First-principles data

compound, symmetry, system, functional, remark, result, lab value
Bi3S3O2, I4/mmm, "+2.4% biaxial strain in the (001) plane, other dimensions held", HSE06+D3(BJ), -, "calculated smallest direct gap 0.854 eV; energy relative to the unstrained cell 16.75 meV/atom; mean in-plane stress, positive in tension 5.342 GPa", -
S₂TeZn₃, #24, -, DFT (LDA), -, volume 19.4 Å³ per atom, -
AgCdCl₃, #162, -, r2SCAN+D4, doubtful, hole mass (harmonic mean over directions) 1.500 m_e, -
MgC₂ (magnesium acetylide), #136, -, DFT-r2SCAN, without LO-TO splitting, highest zone-center phonon frequency 1978 cm⁻¹, -
CdMg₂Te₆Zn₃, #156, +1.6% biaxial strain in the (0001) plane, DFT-PBEsol, -, "energy relative to the unstrained cell 3.752 meV/atom; mean in-plane stress, positive in tension 1.204 GPa", -
Al₄Nb₂Y, #139, -, LDA (VWN), -, density of states within about 0.2 eV of the Fermi level 0.568 states/eV per atom, -
HgI2, Cmc21, at 0.5 GPa, HSE06+D3, -, lattice constant a 4.654 Å; lattice constant b 7.550 Å; lattice constant c 13.77 Å; density 6.238 g/cm³; mean distance to the nearest neighbour 2.637 Å; shortest distance from I to its first shell of neighbours 2.636 Å, "HgI2 (Cmc21): a = 4.734, b = 7.408, c = 13.943 Å (diffraction, on the paper's own axes); HgI2 (β (yellow, orthorhombic), Cmc21) at ambient pressure: density = 6.094 g/cm³"
SrSiF₆ (strontium fluorosilicate), #225, on the lattice of SrTiF6, B3LYP, -, calculated smallest direct gap 8.860 eV, -